Simulation summary

TiAg [P4/nmm]; EAM (force field); volume: 18 Å³ per atom [observed: TiAg (P4/mmm): volume 17.17 Å³/atom (diffraction)]
D019 WCo3; EAM (force field); volume: 12 Å³ per atom [observed: volume 11.69 Å³/atom (diffraction)]
CsRbSnI4Br2 [#119]; GGA-PBEsol; volume: 40 Å³ per atom
Al3InGa4Sb8 [P1]; MACE-MPA-0 (machine-learned potential); volume: 31 Å³ per atom
ZnCdCu2F8 [I422]; PBEsol+U; volume: 11 Å³ per atom
TiMnZnPb [#25]; PET-OMat-S (machine-learned potential); volume: 18 Å³ per atom
CaPd2Si2 [#69]; PET-MAD-S 1.6 (machine-learned potential); volume: 17 Å³ per atom
InAlAsP [#8]; r²SCAN; volume: 24 Å³ per atom
GeSi2 [#12]; GGA-PBEsol; volume: 21 Å³ per atom
MnFe2Ni [Pmmm]; PET-OMat-S (machine-learned potential); volume: 11 Å³ per atom
TiO2-II [Pbcn]; LDA; volume: 10 Å³ per atom [observed: TiO2 (P42/mnm): volume 10.41 Å³/atom (diffraction)]
hexagonal YH3O3 [P63/m]; GGA-PBEsol; volume: 8 Å³ per atom [observed: volume 8.59 Å³/atom (diffraction)]
Zn4S3Se [#8]; GGA-PBE; volume: 21 Å³ per atom
Sc4CN3 [Pm-3m]; MACE-MPA-0 (machine-learned potential); volume: 12 Å³ per atom
Pr2TiAlO6 [#148]; GGA-PBE; volume: 12 Å³ per atom
SrZrO2 [#160]; LDA; volume: 18 Å³ per atom
molybdomenite (PbSeO3); SevenNet-l3i5 (machine-learned potential); volume: 17 Å³ per atom [observed: volume 16.00 Å³/atom (diffraction)]
Zn6TeSO4 [#8]; GGA-PBE; volume: 16 Å³ per atom
Ce4IrRuFe2Si4 [#121]; GGA-PBEsol; volume: 18 Å³ per atom
NbVN2 [#156]; PET-OMat-S (machine-learned potential); volume: 12 Å³ per atom
BaScGeSi [#38]; MACE-MPA-0 (machine-learned potential); volume: 27 Å³ per atom
BaSr2Sn3O9 [P-3m1]; rigid-ion Morse (force field); volume: 14 Å³ per atom
RuIr2NiSi8 [#65]; r²SCAN; volume: 15 Å³ per atom
SiGe [#186]; SevenNet-0 (machine-learned potential); volume: 22 Å³ per atom
Cs6CuAgO2 [P-6m2]; MACE-MPA-0 (machine-learned potential); volume: 40 Å³ per atom
InAl2B3N6 [#8]; GGA-PBEsol; volume: 9 Å³ per atom
Al4P3As [Amm2]; GGA-PBEsol; volume: 21 Å³ per atom
Ga5AlP5As [#1]; GFN1-xTB (tight binding); volume: 24 Å³ per atom
AgZn [#166]; SevenNet-0 (machine-learned potential); volume: 17 Å³ per atom [observed: AgZn (Pm-3m): volume 15.72 Å³/atom (diffraction)]
A15 V3Sn; AM05; volume: 15 Å³ per atom [observed: volume 15.35 Å³/atom (diffraction)]
SnSi2 [#141]; SevenNet-0 (machine-learned potential); volume: 25 Å³ per atom
Cs2PbO3 [#63]; GGA-PBEsol; volume: 22 Å³ per atom